DFT results

| Compound | Symmetry | System | lab value | Functional | Remark | Result |
|---|---|---|---|---|---|---|
| GeO6SnZn2 | C2/m | uniaxially strained by +1% along [001] | - | r²SCAN | - | length of lattice vector a 11.54 Å; b-axis length 3.098 Å; c-axis lattice parameter 6.653 Å; D_calc 6.038 g cm⁻³; mean nearest-neighbour distance 1.914 Å; minimum first-shell distance around Ge 1.842 Å |
| GeSi3O8 | C2 | - | - | PBEsol | - | length of lattice vector a 7.102 Å; b-axis length 7.097 Å; c-axis lattice parameter 6.998 Å; D_calc 2.682 g cm⁻³; mean nearest-neighbour distance 1.632 Å; β angle of the conventional unit cell 90.27 degrees |
| osmium (Os) | P63/mmc | +3% (11-20) biaxial strain | unstrained Os (hcp, P63/mmc): density 22.6 g/cm³ (293 K); unstrained Os (hexagonal, P63/mmc): a = 2.74, c = 4.33 Å | PBE | - | length of lattice vector a 2.806 Å; c-axis lattice parameter 4.478 Å; D_calc 21.18 g cm⁻³; mean nearest-neighbour distance 2.712 Å; minimum first-shell distance around Os 2.712 Å; longest Os bond length in the first coordination shell 2.806 Å |
| Mn3InC | Pm-3m | no spin | Mn3InC (Pm-3m): a = 3.997 Å (room-temperature powder XRD) | PBEsol | - | length of lattice vector a 3.833 Å; D_calc 8.602 g cm⁻³; mean nearest-neighbour distance 2.075 Å |
| ScGa3Al2N6 | P3m1 | at 8 GPa | - | PBE | - | length of lattice vector a 3.184 Å; c-axis lattice parameter 15.51 Å; D_calc 4.784 g cm⁻³; mean nearest-neighbour distance 1.923 Å; minimum first-shell distance around Ga 1.936 Å; longest Ga bond length in the first coordination shell 1.961 Å |
| B2CGeHg | Pmn21 | - | - | PBEsol | - | length of lattice vector a 2.833 Å; b-axis length 11.27 Å; c-axis lattice parameter 4.546 Å; D_calc 7.024 g cm⁻³; mean nearest-neighbour distance 1.937 Å |
| Mo3Nb2 | C2/m | uniaxially strained by -1% along [100] | - | r²SCAN | - | length of lattice vector a 13.06 Å; b-axis length 4.530 Å; c-axis lattice parameter 2.799 Å; D_calc 9.590 g cm⁻³; mean nearest-neighbour distance 2.726 Å; minimum first-shell distance around Mo 2.720 Å |
| Cu2GaInSe4 | I-4 | +1.2% (001) biaxial strain | - | PBEsol | - | length of lattice vector a 5.730 Å; c-axis lattice parameter 11.18 Å; D_calc 5.677 g cm⁻³; mean nearest-neighbour distance 2.426 Å; minimum first-shell distance around Ga 2.450 Å; longest Ga bond length in the first coordination shell 2.450 Å |
| AlAs4Ga3 | R3m | uniaxially strained by +2% along [1-100] | - | PBEsol | - | length of lattice vector a 4.060 Å; c-axis lattice parameter 39.09 Å; D_calc 4.846 g cm⁻³; mean nearest-neighbour distance 2.454 Å; minimum first-shell distance around Ga 2.450 Å; longest Ga bond length in the first coordination shell 2.476 Å |
| CdZnO2 | R3m | at 8 GPa | - | PBEsol | - | length of lattice vector a 3.279 Å; c-axis lattice parameter 16.87 Å; D_calc 6.650 g cm⁻³; mean nearest-neighbour distance 1.981 Å; minimum first-shell distance around O 1.902 Å; longest O bond length in the first coordination shell 2.145 Å |
| Fe3Ga2La2Sm3 | I213 | - | - | PBE | - | length of lattice vector a 9.588 Å |
| As5B3Sb2 | Fmm2 | 0.5 GPa | - | rev-vdW-DF2 | doubtful | length of lattice vector a 5.600 Å; c-axis lattice parameter 7.076 Å |